GdRu2 (P63/mmc): calculated and measured properties

Formation energy
- calculated, rVV10: -0.277 eV/atom
- calculated, r²SCAN+D4: -0.252 eV/atom
- calculated, BLYP: -0.346 eV/atom
- calculated, DFT (LDA): -0.242 eV/atom
- calculated, DFT (PBEsol): -0.231 eV/atom
- calculated, MACE-MPA-0 (a learned potential that was trained on PBE), at its own relaxed structure and not DFT's: -0.274 eV/atom
- calculated, AM05: -0.205 eV/atom
- calculated, r²SCAN0: -0.351 eV/atom
- calculated, r²SCANh: -0.273 eV/atom
- calculated, optB86b-vdW: -0.26 eV/atom
- calculated, revPBE+D3: -0.257 eV/atom
- calculated, PBE0: -0.275 eV/atom
- calculated, DFT (r2SCAN): -0.255 eV/atom
- calculated, DFT (PBE): -0.25 eV/atom
- measured: -65.1 kJ/mol, or -0.2249 eV/atom (formation enthalpy, powder, direct synthesis calorimetry)

Net moment
- calculated, rVV10: 2.253 μB/atom
- calculated, DFT (r2SCAN): 2.08 μB/atom
- calculated, hybrid DFT (HSE06): 1.987 μB/atom
- calculated, AM05: 2.28 μB/atom
- calculated, r²SCAN0: 1.863 μB/atom
- calculated, BEEF-vdW: 2.25 μB/atom
- calculated, r²SCAN+rVV10: 2.107 μB/atom
- calculated, DFT (PBEsol): 2.277 μB/atom
- calculated, vdW-DF2: 2.253 μB/atom
- calculated, DFT (PBE): 2.263 μB/atom
- calculated, DFT (LDA): 2.29 μB/atom
- calculated, LAK: 1.837 μB/atom
- calculated, PBE0: 1.903 μB/atom
- calculated, vdW-DF3-opt2: 2.28 μB/atom
- measured: 2.12 μB (saturation moment per atom, C14)

Lattice constant c
- calculated, DFT (r2SCAN): 8.964 Å
- calculated, PBE0: 9.039 Å
- calculated, BLYP: 9.177 Å
- calculated, DFT (PBE): 8.984 Å
- calculated, vdW-DF3-opt2: 8.941 Å
- calculated, B3LYP: 9.155 Å
- calculated, DFT (LDA): 8.781 Å
- calculated, r²SCAN0: 9.054 Å
- calculated, optB88-vdW: 9.01 Å
- calculated, DFT (PBEsol): 8.851 Å
- calculated, hybrid DFT (HSE06): 9.031 Å
- calculated, BEEF-vdW: 9.055 Å
- calculated, HSE06+D3: 8.878 Å
- calculated, AM05: 8.856 Å
- measured: 8.904 Å (MgZn2 type (C14))

Lattice constant a
- calculated, B3LYP: 5.3 Å
- calculated, HSE06+D3: 5.153 Å
- calculated, DFT (r2SCAN): 5.269 Å
- calculated, r²SCAN+rVV10: 5.245 Å
- calculated, DFT (LDA): 5.167 Å
- calculated, DFT (PBE): 5.273 Å
- calculated, optB88-vdW: 5.262 Å
- calculated, PBE+D3: 5.229 Å
- calculated, BLYP: 5.348 Å
- calculated, hybrid DFT (HSE06): 5.233 Å
- calculated, r²SCAN+D4: 5.258 Å
- calculated, HSEsol: 5.176 Å
- calculated, DFT (PBEsol): 5.203 Å
- calculated, PBE0: 5.253 Å
- measured: 5.276 Å (MgZn2 type (C14))
- measured: 5.271 Å (MgZn2 type)